First-principles data

| compound | space group | system | functional | volume [Å³/atom] | lab value |
|---|---|---|---|---|---|
| spinel LiV₂O₄ | - | +0.75% biaxial strain in the (001) plane | GGA-PBEsol | 9.7 | unstrained LiV2O4 (Fd-3m): volume 10.00 Å³/atom (295 K, diffraction) |
| In₄P₃N | P-43m | -1.6% biaxial strain in the (001) plane | GGA-PBE | 23.2 | - |